According to BEEF-vdW, ScInTiZnN (Pmmm) has a density of states within about 0.4 eV of the Fermi level of 0.713 states/eV per atom and an energy of mixing from Sc2TiZnN and In2TiZnN in the P4/mmm structure of -36.55 meV/atom.
At the HSE06 hybrid DFT level, BaNiGe (100) (Pnma, no. 62) (d_slab = 5.9 Å) (remark: doubtful: it includes the strain energy of another functional's geometry) shows a surface energy of 0.58 J/m².
According to TPSSh, substitutional Se on the I site (site 3 of 6) in magnesium iodide (MgI2) (P3m1, no. 156) (1/24 substitution) has a computed widest gap near the Fermi level of 2.924 eV, a computed gap between filled and empty levels of 1.070 eV, a net spin moment of the cell of 1 μB and a largest spin moment on one atom of 0.455 μB.
At the r2SCAN meta-GGA level, V4Mo3 (0001) (R-3m, no. 166) (d_slab = 6.2 Å) shows a mean distance to the nearest neighbour of 2.530 Å, a distance between the film's outermost nuclei of 4.886 Å and a shortest distance between two atoms of 2.443 Å.
According to DFT-LDA, Y5PtZn4 (101) (P4/mmm, no. 123) (d_slab = 13.8 Å) (remark: doubtful: it includes the strain energy of another functional's geometry) has a surface energy of 1.61 J/m².
According to HSE06 hybrid DFT, α-tellurium dioxide (P41212, no. 92) has a computed widest gap near the Fermi level of 4.146 eV and a computed gap between filled and empty levels of 4.146 eV. Experiment gives it an optical gap of 3.75 eV (α).
According to r2SCAN meta-GGA, a neutral Rh vacancy defect in YRhAl5 (P4/mmm, no. 123) (supercell of 56 atoms) (remark: doubtful) has a density of states within about 0.4 eV of the Fermi level of 0.248 states/eV per atom.
At the r2SCAN+rVV10 level, CdSnO3 (Pnma) shows a computed widest gap near the Fermi level of 1.593 eV and a computed gap between filled and empty levels of 1.593 eV. When it is measured, the band gap is 3.0 eV (powder).